{"formula": "Cs2PdH4", "sg": "I4/mmm", "xc": "r2SCAN meta-GGA", "formation energy [eV/atom]": -0.35}
{"formula": "Cs2SnBr2Cl2I2", "sg": "Fmmm", "xc": "r2SCAN meta-GGA", "mean electronic relative permittivity": 3.300, "long-wavelength refractive index (mean over directions)": 1.817}
{"formula": "Ru2AuAl3", "sg": "Cmmm", "xc": "HSE06 hybrid DFT", "remark": "without LO-TO splitting", "highest zone-center phonon frequency [cm-1]": 352}
{"formula": "In₃GaP₄", "sg": "No. 160", "xc": "DFT (PBEsol)", "formation energy [eV/atom]": -0.23}
{"formula": "Rh", "sg": "No. 139", "experiment": "Rh (Fm-3m): volume = 13.75 Å³/atom (diffraction)", "xc": "PET-OMAD-S (machine-learned potential)", "volume [Å³/atom]": 13.8}
{"formula": "Sc₂Te", "sg": "No. 164", "xc": "MACE-MPA-0 (machine-learned potential)", "volume [Å³/atom]": 26.3}
{"formula": "Cs₂AcLaS₃O", "sg": "No. 6", "xc": "HSE06 hybrid DFT", "theoretical band gap [eV]": 3.35}
{"formula": "Li₂BaCaSb₂", "sg": "No. 164", "xc": "DFT (PBEsol)", "density [g/cm³]": 4.457, "mean distance to the nearest neighbour [Å]": 2.981, "lattice constant a [Å]": 4.800, "lattice constant c [Å]": 8.119, "mean distance from the Sb site to its 3 nearest neighbours [Å]": 2.803}
{"formula": "NaSrAs", "sg": "F-43m", "case": "on the lattice of NaSrP", "xc": "optB88-vdW", "theoretical band gap [eV]": 1.53}
{"formula": "Li6AsSb", "sg": "P-6m2", "xc": "PET-OMAD-S (machine-learned potential)", "lowest optical phonon at the zone centre (negative if imaginary) [cm⁻¹]": 64.39}
{"formula": "RhZn₂In", "sg": "No. 119", "xc": "HSE06 hybrid DFT", "volume [Å³/atom]": 15.5}
{"formula": "V₂MoTe₆", "sg": "No. 12", "case": "uniaxially strained by -1.5% along [010]", "xc": "r2SCAN+D3(BJ)", "remark": "doubtful", "density of states within about 0.2 eV of the Fermi level [states/eV per atom]": 0.359}
{"formula": "K₂H₂SSe", "sg": "No. 6", "xc": "r2SCAN meta-GGA", "static dielectric constant": 5.9}
{"formula": "YGeBi", "sg": "No. 63", "xc": "PBEsol+SOC", "density of states within about 0.2 eV of the Fermi level [states/eV per atom]": 0.360}
{"formula": "CsK₃Ag₂Sb₂", "sg": "No. 6", "xc": "HSE06 hybrid DFT", "mean distance from K to its 15 nearest neighbours [Å]": 4.024, "mean distance from Cs to its 15 nearest neighbours [Å]": 4.020}
{"formula": "LuZnAl", "sg": "Imma", "xc": "DFT-LDA", "remark": "doubtful: the average over energy may be far from the value at the Fermi level itself, and can even change the other way", "density of states within about 0.2 eV of the Fermi level [states/eV per atom]": 0.650}